crystal & symmetry & case & functional & remark & result & experiment \\
\hline
Ga3P2As & P3m1 & on the lattice of Al3P2As & r2SCAN+D3(BJ) & - & calculated E$_g$ 1.59 eV & - \\
GdYbAl2O6 & P-3m1 & at 10 GPa & MACE-MPA-0+D3(BJ) (machine-learned potential) & - & atomic volume 11.2 A^3/atom & - \\
defect chalcopyrite ZnGa2Se4 & I-4 & - & DFT-PBEsol & - & calculated density 5.252 g/cm3; average nearest-neighbor distance ⟨d$_{NN}$⟩ 2.427 angstrom; lattice parameter a 5.505 angstrom; lattice parameter c 10.87 angstrom; ⟨d$_{NN}$⟩ (Se site, 3-fold coordination) 2.433 angstrom & density 5.21 g/cm³ (defect chalcopyrite, structure assignment uncertain), a = 5.496, c = 10.99 Å (thiogallate) \\
Ge$_2$Au$_2$Te$_5$ & P$\bar{3}$m1, #164 & - & DFT (LDA) & doubtful & density of states within about 0.2 eV of the Fermi energy 0.433 states/eV per atom & - \\
GaNbC2 & P63mc & - & DFT (r2SCAN) & - & formation energy 0.15 eV atom⁻¹ & - \\
vanadium aluminium carbide MAX phase & P6$_3$/mmc, #194 & -2% biaxial strain in the (0001) plane & PET-OMAD-S (machine-learned potential) & - & atomic volume 11.3 A^3/atom & - \\
HfO$_2$ (hafnium(IV) oxide) & P4$_2$/mnm, #136 & on the lattice of RuO2 & DFT-PBEsol & - & calculated minimum direct energy gap 4.537 eV & unstrained HfO2 (phase not stated): smallest direct gap 5.9 eV \\
B$_2$NP & R3m, #160 & -1% biaxial strain in the (0001) plane & DFT (LDA) & - & strain energy 3.060 meV per atom; direction-averaged in-plane stress σ$_{ip}$ (positive for tension) -5.401 GPa & - \\
VWS4 & Cm, no. 8 & - & PBE+D3(BJ) & - & calculated density 6.015 g/cm3; average nearest-neighbor distance ⟨d$_{NN}$⟩ 2.358 angstrom; lattice parameter a 11.76 angstrom; cell length b 3.153 angstrom; lattice parameter c 5.471 angstrom; angle β between the conventional lattice vectors a and c 98.88 ° & - \\
HfZr$_3$O$_8$ & P$\bar{4}$m2, #115 & +1.6% biaxial strain in the (001) plane & PW91 & - & strain energy 9.723 meV per atom; direction-averaged in-plane stress σ$_{ip}$ (positive for tension) 8.237 GPa & - \\
Cd$_2$SSe & - & 2D sheet & DFT-PBE & doubtful & electron affinity (EA) 4.72 eV & - \\
kyawthuite (bismuth antimonate) & - & +3.6% shear strain between [010] and [001] & DFT-PBEsol & - & strain energy 4.937 meV per atom; shear stress τ 3.356 GPa & - \\
Y$_3$ScO$_6$ & P3m1, #156 & - & DFT (r2SCAN) & - & lattice parameter a 3.599 angstrom; lattice parameter c 11.53 angstrom; calculated density 5.234 g/cm3; average nearest-neighbor distance ⟨d$_{NN}$⟩ 2.219 angstrom; minimum distance from Sc to any other atom 2.098 angstrom & - \\
hexagonal lanthanum sesquioxide & - & - & GW (G₀W₀@PBE) & - & calculated minimum direct energy gap 5.604 eV & La2O3 (C-form, Ia-3): optical gap 5.6 eV (film, onset of strong absorption, UV absorption edge) \\
rock-salt stannous sulfide & - & - & DFT-PBE & - & atomic volume 24.8 A^3/atom & volume 24.39 Å³/atom (diffraction) \\
NiSnO$_2$Cl$_2$ & - & 2D sheet, +1.5% uniaxial strain along a shortest lattice vector & DFT-PBE & doubtful & work function Φ 4.85 eV & - \\